First-principles data

Fe<sub>4</sub>CoZn<sub>5</sub> [P4/mmm] / SevenNet-l3i5 (machine-learned potential) / shear modulus (Hill average) 50.86 GPa / Young's modulus (Hill average) 137.7 GPa / elastic constant C11 246.2 GPa / elastic constant C12 120.8 GPa / elastic constant C13 119.5 GPa / elastic constant C33 206.2 GPa
SrPdPb<sub>3</sub> [I4mm] / WC (remark: doubtful) / density of states within about 0.2 eV of the Fermi level 0.388 states/eV per atom
scheelite-type KTcO<sub>4</sub>, (001) biaxial strain, ε = -1.6% / DFT-PBEsol / lowest optical phonon at the zone centre (negative if imaginary) 61.89 cm⁻¹ / mean electronic relative permittivity 2.860 / long-wavelength refractive index (mean over directions) 1.691 / birefringence (extraordinary less ordinary index) 0.048
C<sub>6</sub>H<sub>5</sub>ClN<sub>2</sub> [P-1] / r2SCAN+D3(BJ) / volume 11.3 Å³ per atom [experimental value: volume 12.61 Å³/atom (123 K, diffraction)]
KNaZnO2 [C2/m] / DFT-r2SCAN / energy of formation -1.50 eV per atom
Ti2InN [R-3m] / DFT-r2SCAN / bulk modulus 145 GPa
AgLi<sub>2</sub>AcBi<sub>2</sub> [P-3m1] / SevenNet-0 (machine-learned potential) / volume 26.2 Å³ per atom
Y<sub>2</sub>PdZnO<sub>6</sub> [R-3] / DFT-PBEsol / hole mass (harmonic mean over directions) 1.620 m_e
Y<sub>3</sub>CuSe<sub>6</sub> [P-1], +2% uniaxial strain parallel to [001] / DFT-HSE06 / energy relative to the unstrained cell 1.954 meV/atom / uniaxial stress, positive in tension 1.220 GPa
MgZrCoRh [P-42m], on the lattice of MgZrRuRh / MS-PBEl / density of states within about 0.4 eV of the Fermi level 0.437 states/eV per atom
CuV<sub>2</sub>Se<sub>4</sub> [C2/m] / DFT-r2SCAN / volume 18.0 Å³ per atom
CaMn2NbO6 [P1] / CHGNet 0.3.0 (machine-learned potential) / bulk modulus 99 GPa